First-principles data

Within r2SCAN+U ΔSCF, scaled to measurement, double perovskite Ba$_2$CaO$_6$Te is found to have an estimated energy of the first Ce³⁺ 4f–5d absorption band of 3.39 eV. Within r²SCAN, the (10-10) surface of MnCo5Ge3 (space group P63/mcm) (remark: on the second side of (10−10), next to Co) is found to have a r²SCAN barrier height ΔE‡ for dissociating adsorbed H$_2$O of 1.10 eV, a dissociative adsorption barrier of gas-phase H$_2$O (r2SCAN) of 0.62 eV, a H$_2$O dissociated-state energy with the fragments next to each other (r2SCAN meta-GGA) of 0.05 eV and a r2SCAN TS energy for H$_2$O dissociation relative to the gas-phase molecule and clean surface of 0.615 eV. Within the study of adsorption in HSE06 (starting from r2SCAN+rVV10's structures), a (001)-oriented Cu$_2$MgSnTe$_4$ surface (space group I-42m, tetragonal) is found to have a HSE06 adsorption energy of CO of -0.38 eV. MnPt$_5$ (space group Cmmm, orthorhombic) was studied in r2SCAN, by a search for non-collinear orders, where its total magnetization from a noncollinear calculation equals 0.00 μB per formula unit. AlCu$_2$Se$_3$ (space group Cc, monoclinic) was studied in r2SCAN+rVV10 (remark: 34% if the elements aren't told apart), where its area fraction of the dominant facet family in the Wulff shape equals 20 %. a (001)-oriented N$_2$NiZr$_2$ surface (space group I4/mmm, tetragonal) was studied in r²SCAN (remark: on (001), N next to Zr, H to N), where its NH$_3$ dissociated-state energy with the fragments next to each other (r2SCAN meta-GGA) equals 0.20 eV. AgAs$_3$H$_2$O$_9$ (space group P-1, triclinic) was studied in r2SCAN+rVV10, where its mean atomic volume equals 12 Å^3/atom. When AgAs3H2O9 (P-1) is measured, the volume is 11.83 Å³/atom (293 K, diffraction). A neutral I monovacancy (V$_\text{I}$) in AuIK$_2$ (space group I4$_1$/amd, tetragonal) was studied in r2SCAN+rVV10, where its ΔM$_{tot}$ per vacancy equals 1 μB. Within r2SCAN+rVV10, STa$_2$ (space group P4/nmm, tetragonal) is found to have an equilibrium crystal shape (ECS) elongation of 1, a particle flatness (Wulff model) of 5.26, an area fraction of the dominant facet family in the Wulff shape of 69 %, a weighted surface energy of the Wulff shape of 0.83 J m-2, a formation energy at a particle size of 5 nm of -0.526 eV/atom and a particle sphericity from the Wulff construction of 0.62. Cl$_{10}$Cs$_4$Mg$_3$ (space group I4/mmm, tetragonal) was studied in r2SCAN+rVV10, where its net magnetic moment μ equals 0.0 μB/atom. Bi$_2$Sn$_3$Te$_6$ (space group R-3m, rhombohedral) was studied in r2SCAN+rVV10, where its ΔH$_f$ equals -0.3 eV/atom. Within r²SCAN, Ge$_{15}$O$_{56}$RuSc$_{16}$ (space group R-3m, rhombohedral) is found to have a computed energy gap of 1.2 eV. Within r²SCAN, a (100)-oriented CoFe$_5$ surface (space group Cmmm, orthorhombic) is found to have a surface energy γ of 2.6 J m-2. Mg$_2$Se$_4$Si (space group Pnma, orthorhombic) was studied in DD-r2SCANH with spin-orbit coupling, where its DD-r2SCANH minimum direct gap minus fundamental gap equals 0.00 eV. a (101)-oriented P$_6$Pt$_4$Sr surface (space group C2/c, monoclinic) was studied in r²SCAN (remark: may be polar), where its surface energy γ equals 1.5 J m-2. a (110)-oriented zincblende magnesium selenide surface (space group F-43m, cubic) was studied in r2SCAN+rVV10, where its electron affinity E$_{ea}$ calculated with a semilocal XC functional equals 3.25 eV and its semi-local DFT ionization potential (IP) equals 6.58 eV. Within r2SCAN+rVV10, As$_2$CuIn$_3$Se$_2$ (space group P-4m2, tetragonal) is found to have an equilibrium crystal shape (ECS) elongation of 1, a particle flatness (Wulff model) of 1.75, an area fraction of the dominant facet family in the Wulff shape of 41 %, a weighted surface energy of the Wulff shape of 0.56 J m-2, a formation energy at a particle size of 5 nm of -0.312 eV/atom and a particle sphericity from the Wulff construction of 0.87. Within r²SCAN, a neutral N monovacancy (V$_\text{N}$) in calcium nitride (space group R-3c, rhombohedral) (nitrogen-rich environment) is found to have a ΔE$_f$ of 2.4 eV. Y3Rh2In3 (space group P-62m) was studied in r²SCAN, where its G equals 35 GPa and its Young's modulus E equals 91 GPa. Within r2SCANh, Bi$_{16}$Mg$_7$O$_{48}$Pb (space group Fmmm, orthorhombic) is found to have a net magnetic moment μ of 0.0 μB/atom. NaScTe$_2$ (space group R-3m, rhombohedral) was studied in r2SCAN+rVV10, where its mean atomic volume equals 28 Å^3/atom. A neutral Se monovacancy (V$_\text{Se}$) in CuGd$_2$RbSe$_4$ (space group Cmcm, orthorhombic) was studied in r2SCAN+rVV10, where its ΔM$_{tot}$ per vacancy equals 0.00 μB. spinel zinc cobaltite was studied in r²SCAN, where its G equals 92 GPa and its Young's modulus E equals 243 GPa. HgPbPd$_3$Se$_2$ (space group R-3m, rhombohedral) was studied in r²SCAN, where its G equals 23 GPa and its Young's modulus E equals 62 GPa.